* HfScInAl (I4/mmm): r²SCAN average volume per atom 20 Å^3/atom
* PtMn (P4/mmm), +2.25% biaxial strain in the (110) plane: PBEsol average volume per atom 14 Å^3/atom; vs experiment: unstrained PtMn (P4/mmm): volume = 14.66 Å³/atom (diffraction)
* orthorhombic La2Zn2GeSn (Amm2, No. 38): r²SCAN average volume per atom 25 Å^3/atom
* tetragonal Zr2PdSb3 (P-4m2, No. 115), -1.5% (001) biaxial strain: MS-B86bl average volume per atom 22 Å^3/atom